We ran DFT (LDA) on MgLaPd2Al in I-4m2, No. 119 and found that its calculated bandgap is 0.00 eV.
When Fe5Ir in C2/m is calculated with DFT-PBEsol, the calculated bandgap is 0.00 eV.
When Hg6ZnS2Se5 in R3m is calculated with Stillinger-Weber (force field), the minimum optical phonon frequency ω_min at the Γ point (imaginary modes negative) is 19.60 1/cm.
When alpha-SnSe is calculated with evGW@r²SCAN, the calculated bandgap is 1.04 eV. Experiment gives it a band gap of 0.99 eV (orthorhombic (GeS-type, Pnma), single crystal, 20 K, x-polarised optical absorption).
When LiCN in Pmmn, No. 59 is calculated with DD-PBE0, the calculated bandgap is 7.68 eV.
When CsVTe3 in C2221, No. 20 is calculated with DFT-PBEsol, the Debye temperature from elastic constants is 138.6 K.
When LaIn2Al in P4/mmm, No. 123 is calculated with HSE12s, the electronic DOS in a window of about ±0.2 eV centered on the Fermi energy is 0.484 states/eV per atom, the VRH shear modulus G is 36.62 GPa, the modulus of elasticity (Hill average) is 90.64 GPa, the second-order elastic constant C11 is 106.0 GPa, the second-order elastic constant C12 is 33.30 GPa and the second-order elastic constant C13 is 34.21 GPa.
When BaSr3Bi2O in Immm, No. 71 is calculated with PBEsol+D3, the conduction-band effective mass is 0.17 m0.